Calculated properties

PET-OMAD-S (machine-learned potential) predicts that ordered Ga₀.₅Al₀.₅P (Ima2) has a volume of 20 Å³ per atom. MS2 predicts that Sn5SiGe6 (P3m1) (-2% biaxial strain in the (11-20) plane) has a mean in-plane stress, positive in tension of -2.608 GPa. rVV10 predicts that Sn₃SSe₅ (P3m1) has a theoretical smallest direct gap of 0.716 eV. Measurements on Sn3SSe5 (alloy, P-3m1) find an optical gap of 1.41 eV (300 K, piezoreflectance). DFT-PBE gives zinc-blende ZnS (under biaxial strain of +3% in the (001) plane) (remark: without LO-TO splitting) a highest zone-center phonon of 252 cm⁻¹. As measured, unstrained ZnS (F-43m) has a highest zone-centre phonon of 277 cm⁻¹ (Raman scattering at room temperature).